First-principles data

HISS gives Cu3In2Sn3 (R-3m) (remark: doubtful: it relaxed to a cell whose proportions differ from the given one's by over 8%) a volume of 20.7 Å³/atom. HSE06+D3 predicts that WSSe (P3m1) (ordered P3m1 structure with 33% unlike-atom pairs) has a calculated band gap of 1.17 eV. Measurements on WSSe (R3m) find an optical gap of 1.77 eV (film, 1 layer, 295 K, micro-photoluminescence peak).